Compound; Symmetry; System; Theory; Remark; Result; experimental value
GeINaO₆; P312; -; PBEsol; -; CBM effective mass 0.53 mₑ; -
Mg5HgO6; P-3m1; -; r²SCAN; -; enthalpy of formation -2.47 eV per atom; -
cesium lithium tungstate; I-4; -; HSE06; -; "a 5.946 Å; c lattice constant 8.316 Å; density ρ 4.378 g/cc; avg. NN distance r_NN 2.003 Å"; -
GaLa₃O; P4/mmm; -; PBEsol; -; enthalpy of formation -1.36 eV per atom; -
InKS; P2₁/m; +3% biaxial strain in the (001) plane; PBEsol; -; "lowest zone-center optical phonon frequency (negative if imaginary) 47.85 cm-1; mean high-frequency relative permittivity 6.910; orientationally averaged refractive index in the long-wavelength limit 2.629"; -
Ba2CaWO6; C2/m; +2% uniaxial strain along [001], other dimensions held; PBEsol; -; ε_s 30.2; -
ZnAlBO4; I-4; -0.8% biaxial strain in the (001) plane; PBEsol; without LO-TO splitting; ω_max(Γ) 937 cm-1; -
Al₄As₅B; I-4; -; GFN1-xTB (tight binding); -; average volume per atom 19.6 A^3/atom; -
manganese monogermanide; P6/mmm; -; LDA; -; calculated bandgap 0.00 eV; MnGe (P213): band gap = 0 eV (a metal, no gap)
HfSr₂Te₄; Pbam; -; PET-OMat-S (machine-learned potential); -; lowest zone-center optical phonon frequency (negative if imaginary) -34.99 cm-1; -
HfS₄V; P2/m; -; vdW-DF-C09; -; enthalpy of formation -1.45 eV per atom; -
CN₃NbTi₃; P3m1; -; PET-OMat-S (machine-learned potential); -; "C44 80.80 GPa; Poisson's ratio (Hill) 0.270; v_L (polycrystal) 8.609 km s⁻¹; S-wave velocity of the polycrystalline material 4.836 km s⁻¹; elastic-constant Debye temperature T_D 734.3 K"; -
AsLaO₆Pt; P312; on the lattice of LaPtSbO6; QSGW; -; calculated bandgap 4.93 eV; -
As₆Ga₅In; P31m; -; PBEsol; -; B_0 67 GPa; -
As₄CuZr₂; P-4m2; +1.5% biaxial strain in the (001) plane, other dimensions held; PBEsol; -; lowest zone-center optical phonon frequency (negative if imaginary) 83.46 cm-1; -
Co₂NiSn₂; P3m1; -; PBEsol; -; electron-phonon resistivity at 300 K 17.6 μΩ cm; -